Calculated properties

According to rVV10, NbSeTe (space group #187) (P-6m2 ordered phase, 30% dissimilar pairs) (remark: doubtful) has a density of states within about 0.4 eV of the Fermi level of 0.818 states/eV per atom. At the PBEsol level, FeNi3Si8 (space group #65) shows a density of states within about 0.4 eV of the Fermi level of 0.220 states/eV per atom. At the PBE level, AuCu9Ga2 (space group #156) ((0001) plane strained biaxially by +0.8%) (remark: doubtful) shows a density of states within about 0.4 eV of the Fermi level of 0.322 states/eV per atom. According to rSCAN, Ag4Ga7Al (space group Amm2) has a density of states within about 0.4 eV of the Fermi level of 0.308 states/eV per atom. At the PBEsol level, zirconium diarsenide (space group #62) ((100) plane strained biaxially by +3%) shows a density of states within about 0.4 eV of the Fermi level of 0.225 states/eV per atom. According to GFN1-xTB (tight binding), AlB6As7 (space group Fmm2) has a density of states within about 0.4 eV of the Fermi level of 0.061 states/eV per atom. According to PBEsol, C14 Laves phase TiFe2 (+1% strain applied along the [11-20] axis) has a density of states within about 0.4 eV of the Fermi level of 1.307 states/eV per atom, a spin polarisation near the Fermi level of -10.54 %, a largest spin moment on one atom of 0.946 μB, an energy relative to the unstrained cell of 0.795 meV/atom and a uniaxial stress, positive in tension of 2.293 GPa. When TiFe2 (P63/mmc) is measured, the ordered moment is 1.4 μB (for Fe, the largest, on the 6h site, at 4 K). According to PBE+D3(BJ), W2V2S5Te3 (space group #8) ((100) plane strained biaxially by +1.2%) has a density of states within about 0.4 eV of the Fermi level of 0.454 states/eV per atom, an energy relative to the unstrained cell of 2.750 meV/atom and a mean in-plane stress, positive in tension of 2.131 GPa. At the LDA level, InBiGaAlSb4 (space group Ama2) shows a density of states within about 0.4 eV of the Fermi level of 0.263 states/eV per atom. According to PBEsol, HfV3Se8 (space group #1) has a density of states within about 0.4 eV of the Fermi level of 0.508 states/eV per atom, a spin polarisation near the Fermi level of 75.20 % and a largest spin moment on one atom of 1.241 μB. At the r2SCAN level, TaNbN2 (space group #174) (remark: doubtful) shows a density of states within about 0.4 eV of the Fermi level of 0.117 states/eV per atom. According to PBEsol, Sc4Mn7Al (space group #164) (-3% strain applied along the [11-20] axis) has a density of states within about 0.4 eV of the Fermi level of 1.095 states/eV per atom, an energy relative to the unstrained cell of 5.972 meV/atom and a uniaxial stress, positive in tension of -4.644 GPa.